Simulation summary

Crystal	Symmetry	System	Theory	Remark	Result	experiment
AgCu3O2	R-3m	-	GGA-PBEsol	doubtful	c 9.205 Å	-
delta-NbN	-	-	GGA-PBE	-	cell volume per atom 10.9 Å^3/atom	volume = 10.50 Å³/atom (diffraction)
NbWSi	#189	-	DFT-LDA	doubtful	near-Fermi-level density of states (DOS, window half-width ≈ 0.2 eV) 0.367 states/eV per atom	-
TiMoAl6	#123	uniaxial strain ∥ [001]: +2%	MACE-MPA-0 (machine-learned potential)	-	cell volume per atom 15.2 Å^3/atom	-
VNbO4	#109	-	PBE+U	-	total magnetic moment per atom 0.33 μB/atom	-
LiAg3Rh2O6	#12	-	r²SCAN	-	near-Fermi-level density of states (DOS, window half-width ≈ 0.4 eV) 0.388 states/eV per atom; spin polarisation near the Fermi level -66.03 %; highest spin moment of any atom 0.563 μ_B	-
ordered GaTe0.5Se0.5	#164	(0001) plane strained biaxially by -1%	HSE06@PBE	-	calculated minimum direct band gap 1.223 eV	GaTe0.5Se0.5 (alloy, monoclinic, C2/m): band gap = 1.8 eV (nanostructure, photoluminescence)
Hf3Ta2Se8Te2	#156	-	PBE+D3(BJ)	-	formation energy from the elements -0.98 eV per atom	-